1. tetragonal LaPb3 [No. 123], biaxially strained by +1% in the (001) plane: GGA-PBEsol length of lattice vector a 4.923 Å, c lattice constant 4.829 Å
2. monoclinic ZrSiO4 [No. 3]: MACE-MPA-0+D3(BJ) (machine-learned potential) volume 16.7 A^3/atom; vs lab value: ZrSiO4 (I41/amd): volume = 10.91 Å³/atom (diffraction)
3. Sn2GeSi7C2 [Cm]: PET-OMat-S (machine-learned potential) K0 85 GPa
4. LiNiSSe [P3m1], (11-20) surface, 3.5 Å film: GGA-PBEsol work function 5.37 eV
5. orthorhombic ordered In0.5Al0.5N [No. 33], (100)-oriented surface, 5.8 Å thick: PBE+D3(BJ) (remark: doubtful: it includes the strain energy of another functional's geometry) surface energy 1.90 J/m^2
6. GaAlAs2 [Pmn21], (100) surface, 8.1 Å film: r²SCAN E_vac − E_VBM 5.45 eV
7. hexagonal TiC [No. 194], (10-10)-oriented surface, 6.2 Å thick: GGA-PBEsol surface energy 1.95 J/m^2; vs lab value: TiC (Fm-3m): mean surface energy = 1.19 J/m² (polycrystal)
8. GaS, neutral Ga monovacancy (VGa) in a sheet, simulation box of 36 atoms: GGA-PBE net spin magnetic moment per cell 1 Bohr magnetons, largest on-site spin moment 0.141 Bohr magnetons
9. C38-type MnAlGe, (100)-oriented surface, 7.7 Å thick: GGA-PBEsol work function 4.62 eV
10. MnNbAs2, (10-10) film, about 9 Å thick: GGA-PBE length of lattice vector a 3.569 Å, b 6.119 Å, average nearest-neighbor distance ⟨dNN⟩ 2.510 Å, geometric thickness (center to center of the outermost atoms) 8.491 Å
11. orthorhombic ThFe2CSi [No. 63], (100)-oriented surface, 5.8 Å thick: GGA-PBEsol magnetic moment per atom 0.26 μB/atom
12. chalcopyrite BeSnAs2 [I-42d], (110) surface, 11.9 Å film: r²SCAN electron affinity (EA) 4.54 eV
13. Mg2AuCd [Fm-3m]: GGA-PBEsol volume 18.5 A^3/atom
14. monoclinic TiNbVTaO8 [No. 6]: GGA-PBEsol volume 11.0 A^3/atom
15. cubic Co [No. 225], substitutional Cu (CuCo), substitution level 1/27: GGA-PBE near-Fermi-level density of states (DOS, window half-width ≈ 0.4 eV) 1.113 states/eV per atom, spin polarization ratio near the Fermi energy -68.89 %, net spin magnetic moment per cell 42.73 Bohr magnetons, largest on-site spin moment 1.671 Bohr magnetons
16. monoclinic TaMoSe4 [No. 8], sheet, N = 2 layers: PBE+D3(BJ) work function 5.41 eV